Calculated properties

Formula & Symmetry & System & Functional & Result & experiment \\
\hline
wurtzite AlAs & P63mc & +1.5% uniaxial strain along [1-100] & r2SCAN+rVV10 & volume 22.9 Å³/atom & unstrained AlAs (F-43m): volume = 22.67 Å³/atom (diffraction) \\
ZrSn3S8 & - & isolated sheet & HSE06 & ionization potential (IP) 7.30 eV & - \\